Calculated properties

At the r2SCAN level, BaMgPt₂Zn [I-4m2] shows a principal EFG component Vzz at the Ba site of 6.39 ×10²¹ V/m², a Ba-site field-gradient asymmetry parameter of 0.00, a magnitude of the Ba quadrupole coupling constant of 36.4 MHz, a highest-frequency Ba NQR line of 18.2 MHz, a principal EFG component Vzz at the Mg site of 0.63 ×10²¹ V/m² and a Mg-site field-gradient asymmetry parameter of 0.00.
According to HSE06, α-MoO3 [Pnma] has a calculated minimum direct band gap of 4.23 eV and a calculated SOC-corrected band gap of 3.28 eV. As measured, it has a band gap of 2.9 eV (crystalline). As measured, MoO3 (orthorhombic alpha-MoO3, Pnma) has a smallest direct gap of 3.2 eV (nanostructure, diffuse reflectance spectroscopy).
According to r2SCAN, AgPbScF6 [P-31c] has an E_hull of 48 meV/atom, a cohesive energy of 4.63 eV/atom, a ρ_calc of 5.27 g/cm^3 and a DFT+SOC formation energy of -2.923 eV/atom.
At the r2SCAN level, Ag₂AuIn [I4/mmm] shows a rigidity modulus of 22.5 GPa, a modulus of elasticity of 63.0 GPa, a Poisson's ratio σ of 0.40, a ρ_calc of 11.9 g/cm^3, a bulk modulus B of 101 GPa and a Ranganathan–Ostoja-Starzewski anisotropy index of 3.3.